How well do first-principles methods describe HoZn2 (Imma)?

Volume
- calculated, DFT-r2SCAN: 19.27 Å³/atom
- calculated, DFT-PBE: 19.83 Å³/atom
- lab: 19.97 Å³/atom (diffraction)
- lab: 19.98 Å³/atom (diffraction)